Simulation summary

| crystal | space group | system | functional | remark | result | lab value |
|---|---|---|---|---|---|---|
| Ca2PbO4 (calcium plumbate) | Fmmm | - | HSE | - | calculated E_gap 2.84 eV | Ca2PbO4 (Pbam): optical gap 2.94 eV (from a Tauc plot, at an unstated temperature, by diffuse reflectance, on a powder) |
| BrI2La | - | S_Br in a sheet, 1 out of 8 | GGA-PBEsol | - | E_vac − E_VBM 6.13 eV | - |
| BaAu2GaGe (barium gold gallium germanide) | Cmme | In_Ga, 1 out of 6 | r²SCAN+SOC | doubtful: it includes the strain energy of another functional's geometry | substitution energy E_sub 0.02 eV | - |
| B2NRh2Sr | I4/mmm | - | HISS | - | N(E) within ~0.4 eV of E_F 0.145 states/eV per atom | - |
| NbNi intermetallic | P4/mmm | (110) surface, 3.8 Å slab | optB88-vdW | - | N(E) within ~0.2 eV of E_F 1.118 states/eV per atom | - |
| Mg14GaSn intermetallic | P-6m2 | neutral Ga_Mg (next to 2 Ga and 10 Mg), 32-atom host supercell | DFT-LDA | - | N(E) within ~0.4 eV of E_F 0.378 states/eV per atom | - |
| Zr6FeCo5 intermetallic | Cmmm | (010) surface, 6.7 Å slab | HSE | - | calculated E_gap 0.00 eV | - |
| Zr2TiSn intermetallic | P4/mmm | - | GGA-PBEsol | - | N(E) within ~0.4 eV of E_F 1.229 states/eV per atom | - |